DFT results

## CCdHf$_{2}$ (R3m), on the lattice of Hf2CSn
r2SCAN meta-GGA results
phonon-limited resistivity at 300 K: 34 μΩ cm

## BaRh$_{2}$Sb (R$\bar{3}$m)
GGA-PBEsol results
phonon-limited resistivity at 300 K: 28 μΩ cm

## Ru$_{4}$Ti$_{3}$Zr (Pmmm), on the lattice of Ti3NbRu4
r2SCAN meta-GGA results
phonon-limited resistivity at 300 K: 6 μΩ cm

## N$_{2}$NbV (Imm2), +2.4% uniaxial strain along [001], other dimensions held
GGA-PBEsol results
remark: doubtful
phonon-limited resistivity at 300 K: 31 μΩ cm

## LaPd$_{3}$Si (P4mm)
r2SCAN meta-GGA results
phonon-limited resistivity at 300 K: 36 μΩ cm

## Ga$_{3}$RhY$_{2}$ (Cm)
GGA-PBEsol results
phonon-limited resistivity at 300 K: 46 μΩ cm

## Hf2Zr2O (P4/mmm)
GGA-PBEsol results
phonon-limited resistivity at 300 K: 18 μΩ cm

## PdRhTa$_{2}$ (P4/mmm)
r2SCAN meta-GGA results
phonon-limited resistivity at 300 K: 21 μΩ cm

## kotulskite (PdTe) (P63/mmc), +2.4% biaxial strain in the (10-10) plane
GGA-PBEsol results
phonon-limited resistivity at 300 K: 25 μΩ cm
expt.: unstrained PdTe (NiAs-type hexagonal, P63/mmc): resistivity 61.7 μΩ cm (single crystal, 300 K, four-probe resistivity)

## Sc3N2 (P-3m1)
GGA-PBEsol results
phonon-limited resistivity at 300 K: 16 μΩ cm

## Mg$_{2}$OSc$_{6}$ (Fm$\bar{3}$m)
r2SCAN meta-GGA results
phonon-limited resistivity at 300 K: 70 μΩ cm

## MgAgInSn (P3m1)
GGA-PBEsol results
phonon-limited resistivity at 300 K: 20 μΩ cm